Simulation summary

We ran r2SCAN meta-GGA on AgHfTi2Se6 in P-31m and found that its volume is 23 Å³/atom. When Pd3As in #62 is calculated with HSE06 hybrid DFT, the volume is 16 Å³/atom. When PbBi30TcSe40S8 in #1 is calculated with r²SCAN+rVV10, the volume is 29 Å³/atom. We ran HSEsol on PbAu8In7Se16 in P1 and found that its volume is 28 Å³/atom. When SnNb7S16 in #51 is calculated with r²SCAN+rVV10, the volume is 20 Å³/atom. When Ni3PtN in #221 is calculated with GGA-PBEsol, the volume is 11 Å³/atom. Experimentally, BaNb2O6 (P21/c) has a volume of 13.86 Å³/atom (diffraction). We ran r2SCAN meta-GGA on BaNb2O6 in #162 and found that its volume is 16 Å³/atom. Measurements on Sn (I41/amd) find a volume of 27.06 Å³/atom (298 K, diffraction). When Sn in Ia-3 is calculated with r²SCAN+rVV10, the volume is 32 Å³/atom. When Nb4InBi in #107 is calculated with r²SCAN+rVV10, the volume is 21 Å³/atom. When CuCrO4 in #11 is calculated with r²SCAN+U+rVV10, the volume is 12 Å³/atom. We ran r2SCAN meta-GGA on Na3Sc2V3O12 in Ia-3d and found that its volume is 12 Å³/atom. When CrNb4S4 in #87 is calculated with r2SCAN meta-GGA, the volume is 17 Å³/atom.